| Compound | Space group | System | Theory | Remark | Ionization potential [eV] | experiment |
|---|---|---|---|---|---|---|
| RhSbO4(010) | P21/c | 4.6 Å thick film | PBEsol | - | 7.01 | - |
| RuYO3(100) | Pnma | 8.7 Å thick film | r2SCAN | - | 4.29 | - |
| MgMnF4 | C2/c | (001) surface, 7.3 Å film | PBEsol | - | 5.69 | - |
| vacancy-ordered double perovskite rubidium hexachlorozirconate(111) | - | 11.7 Å thick film | PBEsol | - | 6.92 | - |
| pyrite-type magnesium ditelluride(110) | - | 7.4 Å thick film | PBEsol | - | 4.76 | - |
| Al2Ga3P5(100) | Imm2 | 7.7 Å thick film | TPSS | - | 5.56 | - |
| BiSeBr | P63mc | sheet, 2 layers | HSE06+D3 | doubtful | 7.02 | - |
| cadmium oxide(111) | Pm-3n | 3.6 Å thick film | r2SCAN | - | 6.15 | - |
| Bi2Pb2S5 | P-3m1 | freestanding sheet, 1L nanosheet | rev-vdW-DF2 | - | 6.37 | - |
| BiScO3(100) | Pnma | 5.8 Å thick film | PBEsol | - | 5.45 | - |
| SnTiHfS6 | Cm | freestanding sheet, 1L nanosheet | r2SCAN | - | 6.75 | - |
| Pb4O2SBr2 | C2/m | (010) surface, 8.1 Å film | r2SCAN | - | 5.26 | - |
| ilmenite-type ZnSnO3 | R-3 | (10-11) surface, 13.1 Å film | r2SCAN | - | 7.02 | - |
| orthorhombic antimony selenide | - | freestanding sheet, 1L nanosheet | rev-vdW-DF2 | - | 5.39 | Sb2Se3 (orthorhombic, Pbnm setting, Pnma): ionisation energy = 5.13 eV ((100) face, XPS valence band edge and secondary electron cut-off) |
| HgCd4S4Te(100) | Imm2 | 8.5 Å thick film | HSE06 | - | 5.74 | - |
| Ca2BaP2(10-11) | P-3m1 | 7.2 Å thick film | HISS | - | 3.87 | - |
| Hg2Cd3SeTe4(11-20) | R3m | 6.8 Å thick film | r2SCAN | - | 5.38 | - |
| SiGe | P4122 | (001) surface, 6.9 Å film, hydrogen-capped | HSE06 | - | 5.79 | - |
| ZnCd4Se2Te3(010) | Imm2 | 8.8 Å thick film | r2SCAN | - | 5.58 | - |
| Zn6S5Se | C2 | (100) surface, 5.7 Å film | PBEsol | - | 5.85 | - |
| Ga5P2As2Sb | C2 | (100) surface, 17.9 Å film | PBEsol+D3(BJ) | - | 4.71 | - |
| PdSr2O4(010) | Pbam | 14.6 Å thick film | HISS+SOC | - | 5.48 | - |
| TlSe-type InKS2(101) | I4/mcm | 12.6 Å thick film | r2SCAN | - | 4.89 | - |
| SnGe2 | I41/amd | (101) surface, 8.2 Å film, hydrogen-capped | HSE06 | - | 4.67 | - |
| Zn3MgSSe3(11-20) | P3m1 | 7.9 Å thick film | HSE06 | - | 6.66 | - |
| CuV2F12 | - | sheet | r2SCAN | - | 8.29 | - |
| BiInS2(010) | C2/m | 9.3 Å thick film | r2SCAN | - | 4.78 | - |
| B2PSb(11-20) | R3m | 6.9 Å thick film | PBEsol | - | 5.08 | - |
| GaCaLiF6(11-20) | P312 | 5.1 Å thick film | r²SCAN-L | - | 8.29 | - |
| Pt3Se4Te2 | Cm | freestanding sheet, 1L nanosheet | r²SCAN+D3(BJ) | doubtful | 5.14 | - |
| YTeBr | Pmmn | freestanding sheet, 1L nanosheet | r²SCAN+D3(BJ) | - | 5.76 | - |
| InSiTe3 | P-31m | freestanding sheet, number of layers: 2 | r²SCAN+D4 | - | 5.41 | - |